PBEsol predicts that Ga₅AlP₆ (space group #21) has a V/N of 20 Å³ per atom. MACE-MPA-0 (machine-learned potential) predicts that V3Co2Ir (space group C2/m) has a bulk modulus B_0 of 214 GPa. r2SCAN gives InGa₃P₂Sb₂ (space group #115) (-2% biaxial strain in the (001) plane) an energy difference ΔE with respect to the unstrained lattice of 6.921 meV atom⁻¹ and an average in-plane stress (tensile positive) of -2.209 GPa. Measurements on LiO (P63/mmc) find an optical gap of 3.0 eV (powder, 295 K, UV/Vis diffuse reflectance). MGGAC gives LiO (space group #12) a calculated minimum direct band gap of 3.913 eV. LDA predicts that AlB2-type ZrB₂ has a N(E) within ~0.4 eV of E_F of 0.107 states/eV per atom. r2SCAN predicts that Ba2SrMgS4 (space group Cmmm) has a formation energy of -2.1 eV/atom. HSE06 predicts that Ti6PdSb2 (space group P-62m) has a formation energy of -0.5 eV/atom. SevenNet-0 (machine-learned potential) predicts that Ba4As2HBr (space group R-3m) (+3% biaxial strain in the (0001) plane) has an energy difference ΔE with respect to the unstrained lattice of 9.468 meV atom⁻¹ and an average in-plane stress (tensile positive) of 1.424 GPa. SevenNet-l3i5 (machine-learned potential) predicts that Ni₃Cu (space group #123) has a V/N of 11 Å³ per atom. r2SCANh gives Ti₂Sn₂TeS₃Se₄ (space group #1) a calculated VBM–CBM gap of 1.3 eV. HSE06 predicts that HfPdCuIn (space group #216) (+4.5% biaxial strain in the (110) plane, other dimensions held) has a N(E) within ~0.2 eV of E_F of 0.322 states/eV per atom, a mean Fermi velocity ⟨v_F⟩ of 5.995 10⁵ m/s, an energy difference ΔE with respect to the unstrained lattice of 60.55 meV atom⁻¹ and an average in-plane stress (tensile positive) of 11.28 GPa. HSE06 predicts that LaAu2Cd2 (space group I4/mmm) (remark: without LO-TO splitting) has a maximum zone-center phonon frequency (no LO-TO splitting) of 139 cm-1. HSE03+SOC predicts that TiW₂N₃ (space group #155) has a calculated VBM–CBM gap of 0.0 eV. HSE06 gives Cu3InGa2Te6 (space group Cm) a N(E) within ~0.4 eV of E_F of 0.064 states/eV per atom and a mixing energy relative to CuGaTe₂ and CuInTe₂ in the R3m structure of -0.590 meV atom⁻¹. LDA predicts that CsMg₄SbBi₂ (space group #123) has a Debye temperature from elastic constants of 185.9 K. DSH gives MgCdHgZnSe₄ (space group #6) a calculated minimum direct band gap of 2.096 eV. HSE06 predicts that Cu₂Si (space group #129) (on the lattice of Ni2Si) has a N(E) within ~0.2 eV of E_F of 0.224 states/eV per atom. HSEsol+SOC gives Cs₂AuCdI (space group #129) (at 6 GPa) (remark: doubtful) a N(E) within ~0.2 eV of E_F of 0.207 states/eV per atom. LDA predicts that BAl2PAs2 (space group I-4m2) has an elastic stiffness coefficient c33 of 175.2 GPa, an elastic stiffness coefficient c44 of 66.75 GPa, a ν_H of 0.258, a Vickers hardness H_V from an empirical formula of 8.435 GPa, an isotropic aggregate V_P of 6.814 km/s and a transverse acoustic velocity v_T in polycrystalline form of 3.894 km/s. PBEsol predicts that ScPtNiGa (space group #187) has an elastic stiffness coefficient c33 of 229.3 GPa, an elastic stiffness coefficient c44 of 49.55 GPa, a ν_H of 0.357, an isotropic aggregate V_P of 4.633 km/s, a transverse acoustic velocity v_T in polycrystalline form of 2.182 km/s and a Debye temperature from elastic constants of 293.4 K. r2SCAN predicts that Ba5SrZn2 (space group I4/mmm) has a calculated VBM–CBM gap of 0.0 eV. PBEsol gives SrZn₂ (space group #191) a lattice parameter along the a axis of 4.468 angstrom, a unit-cell parameter c of 4.178 angstrom, a crystallographic density D_x of 5.019 g/cc and a ⟨d_NN⟩ of 2.826 angstrom. vdW-DF gives Mg₂Zn₄Se₅Te (space group #156) a formation energy of -0.9 eV/atom. SCAN+rVV10 predicts that BaP₂O₆ (space group #162) has an electron effective mass m* of 0.62 mₑ. PBEsol predicts that NiCu₂ (space group #139) (-2.4% uniaxial strain along [110]) has a N(E) within ~0.2 eV of E_F of 0.660 states/eV per atom, a mean Fermi velocity ⟨v_F⟩ of 4.508 10⁵ m/s, an energy difference ΔE with respect to the unstrained lattice of 1.787 meV atom⁻¹ and a σ (uniaxial, tension positive) of -2.199 GPa. HSE06 gives Ti₃Si (space group #223) (on the lattice of V3Si) (remark: without LO-TO splitting) a maximum zone-center phonon frequency (no LO-TO splitting) of 401 cm-1. WC predicts that CuCNTe (space group #160) has a formation energy of 0.5 eV/atom. r2SCAN predicts that Ag4CuSi (space group P4/mmm) has a 300 K lattice-scattering resistivity in the basal plane of 10.13 μΩ·cm, an e-ph resistivity at 300 K (I ∥ c) of 12.20 μΩ·cm, a total EPC strength λ of 0.372 and a mean free path of electrons at 300 K of 11.60 nm. r2SCAN gives In2Al2PSb3 (space group P3m1) a formation energy of -0.2 eV/atom. LDA predicts that Sn₄Te₃Se (space group #5) (remark: doubtful: it includes the strain energy of another functional's geometry) has a formation energy of -0.2 eV/atom. PET-OMAD-S (machine-learned potential) predicts that La2Ru2GeSi (space group P4mm) has a V/N of 21 Å³ per atom. HSE06 gives WRuCu2 (space group Amm2) a calculated VBM–CBM gap of 0.0 eV.